With optB88-vdW, we obtain for CSe$_2$ in P$\bar{3}$m1 an average DOS within approximately ±0.4 eV of the Fermi level of 0.651 states/eV per atom and a relative total energy (P42/mnm phase taken as zero) of 632.1 meV atom⁻¹.

Calculations on TiZnMg2 in P4/mmm with PBEsol+DMFT yield a largest persistent d-electron local moment in the paramagnet of 0.962 Bohr magnetons, a highest instantaneous on-site magnetic moment of the d electrons of 2.043 Bohr magnetons and a quasiparticle mass renormalization of 1.801.

Calculations on In4AlPAs4 in Cm (+2% biaxial strain in the (001) plane, other dimensions held) with PBEsol yield an energy relative to the unstrained structure of 8.777 meV atom⁻¹ and an avg. in-plane stress (+ = tension) of 2.553 GPa.

Calculations on CsYbO2 in R-3m with DD-RSH-CAM (remark: 4f levels left out) yield a theoretical band-gap energy of 5.03 eV.

With SevenNet-l3i5 (machine-learned potential), we obtain for SrMgS$_2$O$_8$ in R$\bar{3}$ a formation energy per atom of -2.06 eV per atom.

Calculations on V$_3$In in Cmcm (constrained to the V$_3$Al lattice) with PET-OMAD-S (machine-learned potential) yield a Voigt–Reuss–Hill shear modulus of 75.94 GPa, an isotropic Young's modulus in the Voigt–Reuss–Hill (VRH) scheme of 204.6 GPa, a Poisson's ratio from the Hill-averaged bulk and shear moduli of 0.347, a polycrystalline longitudinal elastic wave velocity v$_l$ of 6.272 km s⁻¹, a transverse acoustic velocity v$_T$ in polycrystalline form of 3.034 km s⁻¹ and a Debye temperature (elastic) of 426.7 K.

With r2SCAN+SOC, we obtain for Ti$_3$In in P4/mmm a formation energy per atom of -0.14 eV per atom.

With r2SCAN, we obtain for HgZnO$_2$ in R$\bar{3}$m a m$_e$* of 0.35 m_e.

With r2SCAN, we obtain for Sr2Pd2Ag in P4/mbm a lowest ω$_{opt}$(Γ) (< 0 if imaginary) of 25.09 cm-1.

Calculations on MoW$_2$S$_4$Se$_2$ in P$\bar{3}$m1 with r2SCAN+rVV10 yield a V/N of 18.9 Å^3/atom.

With r2SCAN, we obtain for SrPdFeAs2 in F222 (+0.8% uniaxial strain along [001]) an average DOS within approximately ±0.4 eV of the Fermi level of 0.507 states/eV per atom, a maximum local spin moment of 2.908 Bohr magnetons, an energy relative to the unstrained structure of 0.097 meV atom⁻¹ and a uniaxial stress (+ tensile, − compressive) of 0.261 GPa.

With MACE-MPA-0 (machine-learned potential), we obtain for In$_3$ScO$_6$ in R$\bar{3}$ (constrained to the Y$_3$ScO$_6$ lattice) a K$_0$ of 93 GPa.

Calculations on TiTe3 in P4/mmm (-2% biaxial strain in the (110) plane) with vdW-DF2 yield a net magnetization of 0.53 μB/atom.

With HSE06, we obtain for Ag2CdGeTe4 in I-42m (-1.5% uniaxial strain along [100]) a theoretical E$_g$^dir of 0.500 eV.

In experiments on Au5Sn (R32), the volume is 17.88 Å³/atom (diffraction). Calculations on ζ′-Au$_5$Sn with PBEsol yield a V/N of 18.1 Å^3/atom.

With r2SCAN+D3(BJ), we obtain for VNO$_2$F$_6$ in C2/m (remark: doubtful) a directionally averaged hole effective mass (harmonic mean) of 6.552 m_e.

With r2SCAN, we obtain for CsHg$_2$TlTe$_4$ in I222 a Debye temperature (elastic) of 96.60 K.

With SevenNet-l3i5 (machine-learned potential), we obtain for MoPtB2 in Pnma a V/N of 11.0 Å^3/atom.

With r2SCAN, we obtain for TiNbN in P4/nmm (constrained to the ZrNbN lattice) a ⟨d$_{NN}$⟩ of 2.045 Å and a mean Ti-site bond distance (CN = 5) of 2.286 Å.

Calculations on kotulskite (PdTe) in P63/mmc with PBEsol yield an average DOS within approximately ±0.2 eV of the Fermi level of 0.508 states/eV per atom, an average Fermi velocity of 5.910 10⁵ m/s, a Voigt–Reuss–Hill shear modulus of 23.76 GPa, an isotropic Young's modulus in the Voigt–Reuss–Hill (VRH) scheme of 66.75 GPa, a C$_{11}$ of 152.5 GPa and a C$_{12}$ of 114.9 GPa.

With r2SCAN, we obtain for Cd$_2$Ga$_3$AlIn$_2$ in C2/m a formation energy per atom of 0.12 eV per atom.

Calculations on Mn$_2$FePb in P4/mmm with MACE-MPA-0 (machine-learned potential) (remark: doubtful: it relaxed to a cell whose proportions differ from the given one's by over 8%) yield a Voigt–Reuss–Hill shear modulus of 42.96 GPa, an isotropic Young's modulus in the Voigt–Reuss–Hill (VRH) scheme of 109.5 GPa, a C$_{11}$ of 121.7 GPa, a C$_{12}$ of 65.80 GPa, a C$_{13}$ of 60.18 GPa and a C$_{33}$ of 115.3 GPa.

Calculations on CaGeAs$_2$ in I$\bar{4}$2d with OFR2 yield a directionally averaged hole effective mass (harmonic mean) of 0.252 m_e.

Calculations on Mo4PtNi in P2/m with MACE-MPA-0 (machine-learned potential) yield a V/N of 14.9 Å^3/atom.

With r2SCAN+rVV10+SOC, we obtain for RuCoNi$_2$Si$_8$ in R$\bar{3}$m a theoretical band-gap energy of 0.00 eV.

Calculations on MgCd2Zn2O5 in I-4m2 with PBEsol yield a m$_e$* of 0.10 m_e.

With PET-OMat-S (machine-learned potential), we obtain for Ca$_2$Au$_4$AgSn$_3$ in P$\bar{4}$m2 a V/N of 24.3 Å^3/atom.

Calculations on Zr4MoIr3 in I4/mmm with rev-vdW-DF2 (remark: doubtful: it includes the strain energy of another functional's geometry) yield a formation energy per atom of -0.72 eV per atom.

Calculations on Zn$_4$AlGaO$_7$ in P6$_3$/mmc with HSE06 yield a theoretical E$_g$^dir of 3.042 eV.

Calculations on HfGaIr2 in Fm-3m with AM05 yield an average DOS within approximately ±0.2 eV of the Fermi level of 1.010 states/eV per atom and an average Fermi velocity of 2.662 10⁵ m/s.

Calculations on ZnTl$_3$AsSe$_4$ in P1 with TASK yield a theoretical E$_g$^dir of 0.815 eV.

With PBEsol, we obtain for Cr$_2$TiTe$_2$Se$_2$ in Cm (uniaxially strained by -1.5% along [100]) a V/N of 20.8 Å^3/atom.